{"formula": "trigonal SnIn2Ag3Au3", "sg": "P3m1, #156", "xc": "DFT-LDA", "computed bandgap energy [eV]": 0.00}
{"formula": "Na2ClBr", "sg": "P4/mmm", "xc": "revPBE", "computed bandgap energy [eV]": 3.30}
{"formula": "ZnAlPS", "sg": "R3m", "xc": "HSE06@PBE", "computed bandgap energy [eV]": 2.99}
{"formula": "theta-Ni2Si", "sg": "P63/mmc", "case": "at 10 GPa", "xc": "GGA-PBEsol", "computed bandgap energy [eV]": 0.00, "expt.": "Ni2Si (Pnma) at ambient pressure: band gap 0 eV (metallic, no gap)"}
{"formula": "rhombohedral ordered AlIn0.5Ga0.5S3", "sg": "R3, #146", "case": "at 6 GPa", "xc": "HSE06@PBE", "computed bandgap energy [eV]": 2.57}
{"formula": "monoclinic MoW2S3Se3", "sg": "Cm, #8", "case": "-1.5% biaxial strain in the (001) plane", "xc": "HSE06@PBE", "computed bandgap energy [eV]": 1.35}
{"formula": "tetragonal TiSnBa2O6", "sg": "P4/mmm, #123", "xc": "PBEsol0", "computed bandgap energy [eV]": 3.97}
{"formula": "Sc3InN4", "sg": "C2/m", "case": "at 6 GPa", "xc": "HSEsol", "computed bandgap energy [eV]": 1.99}
{"formula": "cubic Pt7Sb", "sg": "Fm-3m, #225", "xc": "GGA-PBE", "computed bandgap energy [eV]": 0.00}
{"formula": "fcc Ir", "case": "at 15 GPa", "xc": "GGA-PBE", "computed bandgap energy [eV]": 0.00, "expt.": "Ir (fcc, Fm-3m) at ambient pressure: band gap 0 eV (a metal, no gap)"}
{"formula": "monoclinic TiMg2SiO6", "sg": "Cm, #8", "xc": "r²SCAN", "computed bandgap energy [eV]": 3.94}
{"formula": "α-quartz SiO2", "case": "at 20 GPa", "xc": "GGA-PBE", "computed bandgap energy [eV]": 6.53, "expt.": "SiO2 (quartz, P3121) at ambient pressure: band gap 9.0 eV (approximate)"}
{"formula": "orthorhombic Al9Nb2TaTi4", "sg": "Pmmm, #47", "case": "+2% biaxial strain in the (010) plane", "xc": "DFT-LDA", "computed bandgap energy [eV]": 0.00}
{"formula": "cubic SrTiO3", "sg": "Pm-3m", "case": "at 20 GPa", "xc": "GW (G0W0@PBE)", "computed bandgap energy [eV]": 3.56, "expt.": "SrTiO3 (Pm-3m) at ambient pressure: band gap 3.2 eV (bulk)"}
{"formula": "trigonal ordered Hg0.5Zn0.5S", "sg": "P3m1, #156", "xc": "DFT-LDA", "computed bandgap energy [eV]": 0.32}
{"formula": "cubic HfSiO4", "sg": "F-43m, #216", "case": "-2.25% biaxial strain in the (001) plane", "xc": "HSE06@PBE", "computed bandgap energy [eV]": 6.33, "expt.": "unstrained HfSiO4 (amorphous): band gap 6.0 eV"}
{"formula": "rhombohedral ordered In0.5Ga0.5AlO3", "sg": "R3, #146", "xc": "GGA-PBEsol", "computed bandgap energy [eV]": 3.04}
{"formula": "hexagonal ordered W0.5Mo0.5SSe", "sg": "P-6m2, #187", "xc": "GW (G0W0@PBE)", "remark": "doubtful", "computed bandgap energy [eV]": 1.23, "expt.": "W0.5Mo0.5SSe (alloy, P63/mmc): optical gap 1.74 eV (nanostructure, UV-Vis absorbance)"}
{"formula": "TaHf2WO8", "sg": "Cmm2", "xc": "GGA-PBE", "computed bandgap energy [eV]": 0.00}
{"formula": "cubic Ag2O", "sg": "Pn-3m, #224", "xc": "HSE", "computed bandgap energy [eV]": 1.19, "expt.": "band gap 1.4 eV (direct, approximate)"}
{"formula": "trigonal ZnMg2O3", "sg": "P-3m1, #164", "case": "-1.2% uniaxial strain along [0001]", "xc": "GW (G0W0@PBE)", "computed bandgap energy [eV]": 4.79}
{"formula": "MgCd3S2Se2", "sg": "P3m1", "xc": "GW (G0W0@PBEsol)", "computed bandgap energy [eV]": 1.79}
{"formula": "monoclinic PtCo3Te4", "sg": "P2/m, #10", "xc": "r2SCAN+rVV10", "computed bandgap energy [eV]": 0.00}
{"formula": "Pb3SnTi2O9", "sg": "Pmm2", "xc": "r2SCAN0", "computed bandgap energy [eV]": 4.13}